First-principles data

2H-WSe2 by HSE06 (remark: doubtful: the step to a band edge, which was taken from another method's bands, may not hold here) → calculated bandgap energy 1.31 eV; vs expt.: band gap = 1.3 eV (2H, time-resolved ARPES)
W3TeO12 (Pmmm) by PBE → calculated bandgap energy 1.26 eV
BAlN2 (Pmn2_1) by PBE0@PBE → calculated bandgap energy 6.22 eV
CeRhIn5 (P4/mmm), -2.4% biaxial strain in the (001) plane by PBE → calculated bandgap energy 0.00 eV; vs expt.: unstrained CeRhIn5 (P4/mmm): band gap = 0 eV (a metal, no gap)
ordered CuIn0.5Al0.5O2 (P-6m2), at 6 GPa by PBEsol → calculated bandgap energy 0.55 eV
Cs2FCl (R-3m), +2.4% biaxial strain in the (0001) plane by PBE → calculated bandgap energy 5.06 eV
ordered In0.5Al0.5P (P3m1) by revPBE+D3 → calculated bandgap energy 1.48 eV; vs expt.: In0.5Al0.5P (alloy, F-43m): smallest direct gap = 2.61 eV (film, 6e+17 carriers per cm³, p-type cladding layer in laser structure, photoreflectance)
ordered Zr0.5Ti0.5As (P3m1), P3m1 order with 23% unlike pairs by PBEsol → calculated bandgap energy 0.00 eV
wurtzite GaP (P63mc), +3.6% shear strain between [11-20] and [0001] by HSE06@PBE → calculated bandgap energy 1.98 eV; vs expt.: GaP (P63mc): band gap = 2.19 eV (nanostructure, film, 10 K, photoluminescence excitation)
ordered In0.5Ga0.5As0.25Sb0.75 (Pmm2) by r²SCAN → calculated bandgap energy 0.00 eV
Ce2NiSi3 (P-6m2), +1.5% uniaxial strain along [11-20] by PBEsol → calculated bandgap energy 0.00 eV
SnSi7C8 (Cm), at 9 GPa by HSE06@PBE → calculated bandgap energy 2.50 eV